Simulation summary

1. Pt₃TeS₂Se₃ (Cm, no. 8): r2SCAN+rVV10 mean atomic volume 21.3 Å³ per atom
2. TiAg₂Sb (titanium silver antimonide) (P4/mmm, no. 123): r2SCAN+SOC mean atomic volume 18.6 Å³ per atom
3. CdInGaSe₂Te₂ (C2, no. 5): HSE calculated Eg 1.77 eV
4. dipotassium disulfide (Immm, no. 71): GGA-PBEsol (remark: doubtful: it relaxed to a cell whose proportions differ from the given one's by over 8%) mean atomic volume 31.8 Å³ per atom
5. H₃OCl (R3m, no. 160): HSE06+BSE Eb^exc of the direct-exciton ground state 0.937 eV, E_opt (first bright exciton) 5.917 eV, n at 589 nm including e–h interaction 1.708
6. Hf₃CN₂ (P6̄2m, no. 189): r²SCAN mean atomic volume 12.3 Å³ per atom
7. RbK₄AuAs₂ (rubidium potassium gold arsenide) (R3̄m, no. 166): GGA-PBEsol elastic stiffness c33 45.20 GPa, elastic stiffness c44 3.43 GPa, isotropic Poisson ratio (VRH) 0.331
8. intermetallic BaLa₂Cu (P4mm, no. 99): r²SCAN density 5.742 g/cm³, nearest-neighbor distance averaged over all atoms 3.317 Å, cell length a 3.813 Å, unit-cell parameter c 9.520 Å, average nearest-neighbor distance at the 13-coordinate Cu site 3.488 Å
9. TiPb₂S₃Se₃ (P3m1, no. 156), cell parameters taken from TiSn₂S₃Se₃: vdW-DF-cx calculated Eg 0.00 eV
10. MgZnHgO₃ (magnesium zinc mercury oxide) (P2/m, no. 10), uniaxial strain ∥ [001]: +1%: B1WC calculated Eg 2.12 eV
11. CsIBr₆ (R3̄m, no. 166): LDA (remark: doubtful) εs 16.3
12. ZnHgSeTe (Cm, no. 8): HISS conduction-band effective mass 0.08 m₀
13. TaSi₄GeC₄ (Cm, no. 8): HSE electronic density of states near the Fermi level (within about 0.2 eV) 0.193 states/eV per atom
14. KCuCl₂ (potassium copper chloride) (R3̄m, no. 166), +2% biaxial strain parallel to (0001), zero out-of-plane strain: r²SCAN softest optical mode frequency at q = 0 (negative if unstable) 82.08 cm⁻¹, ε∞ (isotropic average) 2.194, mean long-wavelength refractive index 1.481, birefringence Δn (ne − no) 0.123
15. VPtTe₄ (vanadium platinum telluride) (P3̄m1, no. 164): r2SCAN+rVV10 (remark: without LO-TO splitting) highest-frequency Γ mode without LO–TO splitting 226 cm⁻¹
16. B2 TiRu (Pm3̄m, no. 221), under +4.5% shear between [001] and [110]: LDA softest optical mode frequency at q = 0 (negative if unstable) 223.8 cm⁻¹
17. wurtzite GaAs (P63mc), +1.5% biaxial strain in the (11-20) plane: GGA-PBEsol mean atomic volume 23.5 Å³ per atom; vs lab value: unstrained GaAs (F-43m): volume = 22.59 Å³/atom (diffraction)
18. Al₄NAs₃ (Amm2, no. 38), under biaxial strain of +2% in the (010) plane: vdW-DF-cx calculated Eg 0.00 eV
19. Cu3TaS2Te2 (Cmm2), +3% uniaxial strain along [010], other dimensions held: r²SCAN softest optical mode frequency at q = 0 (negative if unstable) 69.30 cm⁻¹, ε∞ (isotropic average) 6.998, mean long-wavelength refractive index 2.646
20. defect chalcopyrite CdAl2Se4 (I-4): vdW-DF3-opt2 calculated direct band gap 1.939 eV; vs lab value: optical gap = 2.95 eV (assuming a direct transition, at room temperature, by optical transmittance and reflectance, on a single crystal)
21. intermetallic Ta₃Nb₂Ag (P4/mmm, no. 123): GGA-PBEsol softest optical mode frequency at q = 0 (negative if unstable) 75.18 cm⁻¹, phonon contribution to the basal-plane electrical resistivity at 300 K 25.48 μΩ·cm, phonon resistivity ρph parallel to c at T = 300 K 59.14 μΩ·cm, EPC constant λ 0.790, electronic mean free path ℓ at 300 K 3.373 nm
22. Pt4InSn7 (P-43m): r²SCAN mean atomic volume 22.5 Å³ per atom
23. intermetallic Co₄NiPtGa₆ (I4/mmm, no. 139), pressure: 10 GPa: r²SCAN cell length a 3.831 Å, unit-cell parameter c 19.01 Å, density 10.80 g/cm³, nearest-neighbor distance averaged over all atoms 2.455 Å, minimum first-shell distance around Ga 2.426 Å, largest Ga–ligand distance in the first coordination shell 2.999 Å
24. In₅PAs₄ (I4̄m2, no. 119): PET-OMAD-S+D3(BJ) (machine-learned potential) (remark: without LO-TO splitting) highest-frequency Γ mode without LO–TO splitting 313 cm⁻¹
25. TaNb5C6 (P-6): LDA (remark: doubtful: it includes the strain energy of another functional's geometry) enthalpy of mixing ΔH_mix from the P6̄2m end members TaC and NbC -7.445 meV/atom
26. Cu2Sb-type manganese aluminum germanide, pressure: 20 GPa: r²SCAN mean atomic volume 13.1 Å³ per atom; vs lab value: MnAlGe (P4/nmm) at ambient pressure: volume = 15.15 Å³/atom (diffraction)
27. In₃VNi₂Se₆ (indium vanadium nickel selenide) (P6̄2m, no. 189): MACE-MPA-0 (machine-learned potential) heat of formation -0.26 eV/atom
28. chalcopyrite CuBSe₂: r²SCAN Voigt–Reuss–Hill shear modulus 54.38 GPa, polycrystalline Young's modulus (Hill) 137.7 GPa, elastic stiffness c11 151.3 GPa, elastic stiffness c12 69.44 GPa, elastic stiffness c13 75.20 GPa, elastic stiffness c33 139.7 GPa
29. C (Fd-3m), +1.12% shear strain between [001] and [110]: GGA-PBEsol calculated Eg 3.99 eV; vs lab value: unstrained C (diamond, Fd-3m): band gap = 5.5 eV
30. KScSSe (P3m1, no. 156): r²SCAN mean atomic volume 26.8 Å³ per atom
31. Al₂Si₂TeS (P2/m, no. 10): RS-DDH calculated Eg 1.67 eV
32. CsBiSTe (R3m, no. 160): LDA (remark: doubtful) harmonic average of the effective mass of holes over crystal directions 0.579 m₀